Simulation summary

crystal; symmetry; method; incompressibility [GPa]; experiment
rock-salt PbTe; Fm-3m, #225; r2SCAN+rVV10; 45; bulk modulus = 39.8 GPa
ordered BiSbSe0.5Te2.5; P2/m, #10; PET-OMat-S+D3(BJ) (machine-learned potential); 39; -
ordered Na0.5Li0.5H; P4/mmm, #123; PET-OMAD-S (machine-learned potential); 36; -
Co5Pt4Pd; P4/mmm, #123; EAM (force field); 225; -